At the DFT (LDA) level, a nanosheet of Bi2Te3 (R-3m) (1-layer) shows a formation energy of -0.1 eV/atom.
At the DFT-PBEsol level, Na4SiO4 (P-1) shows a formation energy of -2.1 eV/atom. In the lab, it shows a formation enthalpy of -490.3 kcal/mol (single crystal, 298 K).
At the DFT-PBE level, a nanosheet of 1T-NbSe2 (P-3m1) (1-layer) (remark: doubtful: it includes the strain energy of another functional's geometry) shows a formation energy of -0.8 eV/atom.
At the DFT-PBEsol level, Nb6PtAu (Pm-3) shows a formation energy of -0.3 eV/atom.
At the r2SCAN+D3(BJ)-ATM level, HfAl (P-6m2) shows a formation energy of -0.2 eV/atom. Measurements on HfAl (Cmcm) find a formation enthalpy of -79.79 kJ/mol (direct synthesis calorimetry).
According to PBE+D3(BJ), BiSbSeTe2 (C2/m) has a formation energy of -0.2 eV/atom.
At the optB88-vdW level, HfSnS2Se2 (Pm) (remark: doubtful: it includes the strain energy of another functional's geometry) shows a formation energy of -0.9 eV/atom.
At the DFT-PBEsol level, In3Sn (Cmmm) shows a formation energy of 0.0 eV/atom.
According to rSCAN, KZnBi (P4/nmm) (remark: doubtful: it includes the strain energy of another functional's geometry) has a formation energy of -0.3 eV/atom.
At the DFT-PBE level, CdGeSn4S3Se3 (P2/m) (remark: doubtful: it includes the strain energy of another functional's geometry) shows a formation energy of -0.4 eV/atom.
According to PBE+D3(BJ), B8 AlAs (remark: doubtful: it includes the strain energy of another functional's geometry) has a formation energy of -0.3 eV/atom. When AlAs (F-43m) is measured, the formation enthalpy is -29 kcal/mol, or -0.629 eV/atom.
According to DFT-r2SCAN, W2HfSnS8 (Pmm2) (remark: doubtful: it includes the strain energy of another functional's geometry) has a formation energy of -0.7 eV/atom.
At the DFT-PBE level, KSn2AsBr2 (P-6m2) (remark: doubtful: it includes the strain energy of another functional's geometry) shows a formation energy of -0.8 eV/atom.
At the SevenNet-l3i5 (machine-learned potential) level, HfZr2Ti3H6 (Pm) shows a formation energy of -0.4 eV/atom.
At the PET-OMat-S (machine-learned potential) level, V3CrTe6 (R-3) shows a formation energy of -0.3 eV/atom.
At the DFT-PBE level, SnSi2Ge3 (Cm) (remark: doubtful: it includes the strain energy of another functional's geometry) shows a formation energy of 0.1 eV/atom.
At the PET-MAD-S 1.6+D3(BJ) (machine-learned potential) level, BiSbS3 (Pnma) shows a formation energy of -0.5 eV/atom.
At the MACE-MPA-0 (machine-learned potential) level, Li2SbNbO6 (R-3) shows a formation energy of -2.2 eV/atom.
At the DFT (LDA) level, a nanosheet of ZrPtS2Se2 (Pm) (1-layer) (remark: doubtful: it includes the strain energy of another functional's geometry) shows a formation energy of -0.9 eV/atom.
At the vdW-DF-cx level, Ta3W3C5 (Cm) (remark: doubtful: it includes the strain energy of another functional's geometry) shows a formation energy of -0.3 eV/atom.
According to DFT-PBE, HgSbTe2 (P-6m2) has a formation energy of 0.1 eV/atom.
At the DFT-r2SCAN level, Rb2Sn2O3 (R-3m) shows a formation energy of -1.6 eV/atom.
According to DFT-PBE, Cd2Hg3Se2Te3 (Imm2) (remark: doubtful: it includes the strain energy of another functional's geometry) has a formation energy of -0.3 eV/atom.
According to DFT-PBE, Sr2ZrHfO6 (I4/m) (remark: doubtful: it includes the strain energy of another functional's geometry) has a formation energy of -3.4 eV/atom.